DFT results

compound, symmetry, system, expt., theory, remark, result
FrNbS4Tl2, "I-42m, #121", +0.8% [110] uniaxial strain, -, r2SCAN+D3(BJ)-ATM, -, average high-frequency dielectric constant 5.035; polarization-averaged long-wavelength refractive index 2.244
Al2As3Ga, "Imm2, #44", -, -, DFT-r2SCAN, -, d_max from Al to its first coordination shell 2.457 Å
ScSi2NbO8, I-4m2, -, -, TM, -, mean atomic volume 10.5 Å³ per atom
AsBaRb, "P6_3/mmc, #194", -, -, DFT-HSE06, -, calculated lowest direct bandgap 1.301 eV
Fe2GaIn3Mn2, "Fmmm, #69", -, -, DFT-PBEsol, not the ground state, mean density of states in a window of roughly ±0.4 eV centred on EF 0.823 states/eV per atom; degree of spin polarisation around EF -40.80 %; G_Hill 51.46 GPa; VRH Young's modulus 131.0 GPa; highest zone-center phonon frequency of the computed cell 264.4 cm⁻¹; maximum local spin moment 3.010 Bohr magnetons
AgCs2CuMg2Se4, "C2/m, #12", -, -, HLE16, doubtful, directionally averaged hole effective mass (harmonic mean) 1.695 m_0
magnesium tetraphosphide (MgP4), "P2_1/c, #14", -, volume = 19.46 Å³/atom (diffraction), DFT-r2SCAN, -, mean atomic volume 19.6 Å³ per atom
hafnium monosulfide (HfS), "I4_1md, #109", (001)-plane biaxial strain: -3%, -, DFT-PBEsol, -, elastic strain energy 32.74 meV/atom; mean in-plane stress (negative in compression) -10.86 GPa
lanthanum tantalate (LaTaO4), "C2/m, #12", with the lattice vectors of LuTaO4, -, DFT-r2SCAN, -, average nearest-neighbour interatomic distance 1.942 Å; ⟨d⟩ from the La site to its 6 NNs 2.324 Å
MgHfPtPd, F-43m, -, -, r2SCAN+D3(BJ)-ATM, -, mean density of states in a window of roughly ±0.2 eV centred on EF 0.489 states/eV per atom; avg. Fermi velocity vF 6.581 10⁵ m/s
IrRuS6Sr, "P312, #149", -, -, DFT-HSE06, without LO-TO splitting, maximum zone-center phonon frequency (no LO-TO splitting) 385 cm⁻¹
CuAu-ordered CuInS2, P-4m2, +3% biaxial strain in the (110) plane, unstrained CuInS2 (I-42d): highest zone-centre phonon = 328 cm⁻¹ (infrared spectroscopy), DFT-HSE06, without LO-TO splitting, maximum zone-center phonon frequency (no LO-TO splitting) 300 cm⁻¹
AlCo2Ta, "Fm-3m, #225", "-2.25% equibiaxial strain in (001), other strain components zero", "unstrained AlCo2Ta (L2_1, Fm-3m): saturation moment per atom = 0.375 μB", M06-SX, -, net spin moment 0.50 μ_B/atom
Ge2Si2TiW, "C2, #5", -, -, DFT-HSE06, -, mean atomic volume 14.6 Å³ per atom
LiAgIn2Se3Te, P1, -, -, DFT-r2SCAN, -, directionally averaged hole effective mass (harmonic mean) 0.376 m_0
LaZn2Sb, P4/mmm, -, -, HSE12s, -, mean atomic volume 24.4 Å³ per atom
Cu2LaLuO2Se2, "P4mm, #99", -0.8% [100] uniaxial strain, -, DFT-PBEsol, doubtful, total (electronic + ionic) dielectric constant 20.9
Na4Cl3Br, Pm-3m, -, -, MACE-MPA-0+D3(BJ) (machine-learned potential), -, mean atomic volume 22.9 Å³ per atom
iron chromium sulfide (FeCr2S4), "C2/m, #12", (001)-plane biaxial strain: -0.8%, -, OFR2, -, mean density of states in a window of roughly ±0.2 eV centred on EF 0.654 states/eV per atom
RbKZn2Sb2, P-3m1, -, -, PET-OMAD-S (machine-learned potential), -, lowest zone-center optical phonon frequency (negative if imaginary) 37.41 cm⁻¹
AgIn4LaS8, "R3m, #160", -, -, DFT-HSE06, -, mean atomic volume 24.4 Å³ per atom
Hg2Mg2S3Se, "Pmm2, #25", -, -, DFT-r2SCAN, -, directionally averaged hole effective mass (harmonic mean) 0.408 m_0
dicalcium silicate (Ca2SiO4), "Fddd, #70", -, -, r2SCAN+D4, without LO-TO splitting, maximum zone-center phonon frequency (no LO-TO splitting) 935 cm⁻¹
AgClCs2, "P4/mmm, #123", -, -, SevenNet-l3i5 (machine-learned potential), -, formation energy from the elements -0.90 eV/atom
Cl2PoTe, "C2/m, #12", -, -, PET-MAD-S 1.6+D3(BJ) (machine-learned potential), -, mean atomic volume 29.1 Å³ per atom
wurtzite boron phosphide, -, -, BP (F-43m): volume = 11.68 Å³/atom (diffraction), optB86b-vdW, -, mean atomic volume 11.7 Å³ per atom
CoCuSn2, "P-3m1, #164", -, -, DFT-HSE06, -, mean density of states in a window of roughly ±0.2 eV centred on EF 0.433 states/eV per atom; avg. Fermi velocity vF 8.304 10⁵ m/s
Hg3Se2Te3Zn2, "R3m, #160", -, -, PET-OMat-S (machine-learned potential), -, lowest zone-center optical phonon frequency (negative if imaginary) 16.79 cm⁻¹
AsTl, "P4/nmm, #129", -, -, rVV10, -, mean atomic volume 26.5 Å³ per atom
CuAu-ordered AlGaN2, -, at p = 10 GPa, -, DFT-PBEsol, -, calculated lowest direct bandgap 3.112 eV
As3GaIn4Sb2, "R3m, #160", -, -, DFT-HSE06, -, mean atomic volume 29.9 Å³ per atom
Mo2NbTa, "Pm, #6", -, -, DFT-r2SCAN, -, ⟨d⟩ from the Ta site to its 14 NNs 2.975 Å